Calculated properties

Within MS-B86bl, tetragonal GeNiRh2 (space group P4/mmm) is found to have an electronic DOS in a window of about ±0.2 eV centered on the Fermi energy of 0.919 states/eV per atom and a mean Fermi speed of 2.953 10⁵ m/s. Within r2SCAN, tetragonal SiTaTi (space group I4/mmm) is found to have an electronic DOS in a window of about ±0.2 eV centered on the Fermi energy of 0.552 states/eV per atom, a Drude plasma energy ħω_p averaged over directions of 4.189 eV, an in-plane Drude plasma frequency of 4.635 eV, a Drude ħω_p (c-axis component) of 3.112 eV, a direction-averaged resistivity scaling figure of merit (ρ_0λ) of 13.14 10⁻¹⁶ Ω m² and a ρλ figure of merit for basal-plane transport of 10.71 10⁻¹⁶ Ω m². MgTiRuIr (space group F-43m) was studied in r2SCAN, where its electronic DOS in a window of about ±0.2 eV centered on the Fermi energy equals 0.646 states/eV per atom and its mean Fermi speed equals 4.756 10⁵ m/s. Within LDA (VWN), CaHfNbIr2 (space group I-4m2) (on the lattice of CaTiNbIr2) is found to have an electronic DOS in a window of about ±0.2 eV centered on the Fermi energy of 0.536 states/eV per atom. Within HSE06, YGeS (space group P4/nmm) is found to have an electronic DOS in a window of about ±0.2 eV centered on the Fermi energy of 0.261 states/eV per atom. cubic AlCoHfRu (space group F-43m) was studied in OFR2, where its electronic DOS in a window of about ±0.2 eV centered on the Fermi energy equals 0.077 states/eV per atom. tetragonal AgMg2Ni (space group P4/mmm) was studied in PBEsol, where its electronic DOS in a window of about ±0.2 eV centered on the Fermi energy equals 0.458 states/eV per atom, its mean Fermi speed equals 6.354 10⁵ m/s, its modulus of rigidity (Hill average) equals 33.63 GPa, its Young's modulus (Voigt–Reuss–Hill average) equals 88.88 GPa, its single-crystal elastic constant C11 equals 108.9 GPa and its single-crystal elastic constant C12 equals 67.99 GPa. Within mTASK, monoclinic B8NbV (space group C2/m) (at p = 6 GPa) is found to have an electronic DOS in a window of about ±0.2 eV centered on the Fermi energy of 0.273 states/eV per atom. Within PBEsol, orthorhombic AlBNP (space group Pmm2) (biaxially strained by -3% in the (010) plane, cell otherwise fixed) is found to have an electronic DOS in a window of about ±0.2 eV centered on the Fermi energy of 0.159 states/eV per atom, a mean Fermi speed of 8.744 10⁵ m/s, a total energy per atom referenced to zero strain of 22.62 meV atom⁻¹ and an avg. in-plane stress (+ = tension) of -11.57 GPa. Within LDA, Co2B (space group I4/mcm) (at 8 GPa) is found to have an electronic DOS in a window of about ±0.2 eV centered on the Fermi energy of 1.085 states/eV per atom, a degree of spin polarisation around E_F of -44.46 % and a highest spin moment of any atom of 0.680 μB. Measurements on Co2B (I4/mcm) at ambient pressure find an ordered moment of 0.81 μB (single crystal, for Co, magnetometry). Within HSEsol, Y2PtAl3 (space group R-3m) is found to have an electronic DOS in a window of about ±0.2 eV centered on the Fermi energy of 0.485 states/eV per atom. orthorhombic Rh2Ta (space group Cmcm) (-1.2% biaxial strain parallel to (010)) was studied in LDA, where its electronic DOS in a window of about ±0.2 eV centered on the Fermi energy equals 0.651 states/eV per atom, its total energy per atom referenced to zero strain equals 5.511 meV atom⁻¹ and its avg. in-plane stress (+ = tension) equals -5.118 GPa. cubic CaLaRh2 (space group Fm-3m) was studied in HSE06, where its electronic DOS in a window of about ±0.2 eV centered on the Fermi energy equals 0.388 states/eV per atom, its mean Fermi speed equals 7.210 10⁵ m/s, its modulus of rigidity (Hill average) equals 18.46 GPa, its Young's modulus (Voigt–Reuss–Hill average) equals 51.57 GPa, its single-crystal elastic constant C11 equals 110.3 GPa and its single-crystal elastic constant C12 equals 69.63 GPa. Within WC, rhombohedral AlCHf2 (space group R-3m) is found to have an electronic DOS in a window of about ±0.2 eV centered on the Fermi energy of 0.291 states/eV per atom and a mean Fermi speed of 5.460 10⁵ m/s. tetragonal PbSi5Sn2 (space group P-42m) was studied in LDA, where its electronic DOS in a window of about ±0.2 eV centered on the Fermi energy equals 0.024 states/eV per atom. Within HSE06, Ta2Mo (space group Cmcm) is found to have an electronic DOS in a window of about ±0.2 eV centered on the Fermi energy of 0.628 states/eV per atom.